Calculations on the (001) AgAsS surface [Pnma] (11.8 Å thick film) with DFT-r2SCAN yield a surface energy of 0.8 J/m2.
With DFT (LDA), we obtain for a neutral Si-site vacancy (6-fold site) in Ni4ZrHf2Si4 [C2/m] (33 atoms per supercell, pure elements as reference) (remark: doubtful: it includes the strain energy of another functional's geometry) a formation energy of 4.0 eV.
Calculations on substitutional Y on the Ag site in beta-AlAgO2 (substitution level 1/8) with SG4 (remark: doubtful) yield a computed widest gap near the Fermi level of 0.597 eV. Experimentally, undoped AlAgO2 (Pna21) has a band gap of 2.83 eV.
With DFT-r2SCAN, we obtain for substitutional Ag on the Sr site in Al3Sr3Ge2SbO14 [P321] (substitution level 1/6) a lattice constant a of 8.290 Å, a lattice constant c of 5.034 Å, a mean distance from the doped site to its 8 nearest neighbours of 2.640 Å and a change in volume per atom of -0.912 %.
Calculations on neutral antisite Pt on the Nb sublattice (site 2 of 5) in PtVNb14 [P4/mmm] (calculated in a cell of 32 atoms) with DFT-r2SCAN yield a density of states within about 0.4 eV of the Fermi level of 0.913 states/eV per atom.
With PET-MAD-S 1.6 (machine-learned potential), we obtain for substitutional Pd on the Nb site in AlB2-type NbB2 (substitution level 1/8) a substitution energy of 2.8 eV.
Calculations on the (100) Ir2LaB2C surface [I4/mmm] (3.8 Å thick film) with vdW-DF-cx (remark: doubtful) yield a density of states within about 0.2 eV of the Fermi level of 0.641 states/eV per atom.
With DFT (LDA), we obtain for substitutional Zn on the Cd site (next to 3 S and 3 Se) in Cd4PbS3Se2 [C2/m] (substitution level 1/12) (remark: doubtful: it includes the strain energy of another functional's geometry) a substitution energy of 0.2 eV.
Calculations on Na5HCl4 [C2/m] with DFT-PBEsol yield a computed band gap of 4.1 eV.
With DFT-PBEsol, we obtain for the (001) W6V5Ti surface [Immm] (19.5 Å thick film) a work function of 4.9 eV.
Calculations on neutral antisite Al on the Sb sublattice (site 5 of 6) in AlGa4InSb6 [Pm] (calculated in a cell of 24 atoms) with SCAN+rVV10 yield a computed gap between filled and empty levels of 0.000 eV.
With r2SCAN+rVV10, we obtain for the (100) CuNi2Zr surface [I4/mmm] (3.8 Å thick film) a work function of 3.9 eV.
With DFT-r2SCAN, we obtain for a neutral Mg vacancy in MgY2Ga2 [P4/mbm] (30-atom cell) a mean outward shift of the defect site's first shell of neighbours of -0.004 Å and a largest shift of a host atom of 0.133 Å.
With DFT-PBEsol, we obtain for the (11-20) RhLiRb2Br6 surface [P-3m1] (14.5 Å thick film) a computed band gap of 1.2 eV.
With DFT-HSE06, we obtain for AlIn3Pd4 [P4/mmm] a density of states within about 0.2 eV of the Fermi level of 0.265 states/eV per atom.
Calculations on Zr3CuAl3Si2 [P-62m] with TASK yield a computed band gap of 0.0 eV.